Computed values

Q: What does MEAM (force field) give for Mn2CoNi in Pmmm?
A: The cell volume per atom is 11.5 A^3/atom.

Q: What does PET-OMat-S (machine-learned potential) give for InBNP in No. 160?
A: The cell volume per atom is 14.1 A^3/atom.

Q: What does PET-OMat-S (machine-learned potential) give for InGa3Sb4 in P3m1 (-1.5% biaxial strain in the (0001) plane)?
A: The cell volume per atom is 31.0 A^3/atom.

Task: estimate the MACE-MPA-0 (machine-learned potential) result for La$_{2}$Y$_{2}$Lu$_{2}$O$_{9}$ in No. 156.
Answer: cell volume per atom 14.4 A^3/atom

Task: estimate the PET-OMat-S (machine-learned potential) result for CdZnSe$_{2}$ in No. 156.
Answer: cell volume per atom 26.7 A^3/atom

Task: estimate the PET-OMat-S (machine-learned potential) result for MnP-type palladium monosilicide.
Answer: cell volume per atom 15.1 A^3/atom
When PdSi (Pnma) is measured, the volume is 14.65 Å³/atom (diffraction).

Task: estimate the PET-MAD-S 1.6+D3(BJ) (machine-learned potential) result for cesium silver antimony chloride in No. 123 (P4/mmm site ordering, fraction of unlike pairs = 33%).
Answer: cell volume per atom 30.8 A^3/atom
In experiments on Cs2AgSbCl6 (Fm-3m), the volume is 30.32 Å³/atom (213 K, diffraction).

Q: What does PET-MAD-S 1.6 (machine-learned potential) give for LiPN2 in I-42d (-1.5% biaxial strain in the (001) plane)?
A: The cell volume per atom is 9.1 A^3/atom.
In the lab, unstrained LiPN2 (I-42d) shows a volume of 9.31 Å³/atom (diffraction).

Q: What does GGA-PBEsol give for SrLaFe2O6 in P4/mmm (no spin)?
A: The cell volume per atom is 10.7 A^3/atom.

Task: estimate the GGA-PBEsol result for TiPb$_{2}$C$_{3}$ in No. 156.
Answer: cell volume per atom 16.1 A^3/atom

Q: What does DFT-LDA give for Al$_{2}$NP in No. 160 (biaxially strained by -3% in the (0001) plane)?
A: The cell volume per atom is 14.1 A^3/atom.

Task: estimate the GGA-PBEsol result for MgSiN2 in P-6m2.
Answer: cell volume per atom 9.8 A^3/atom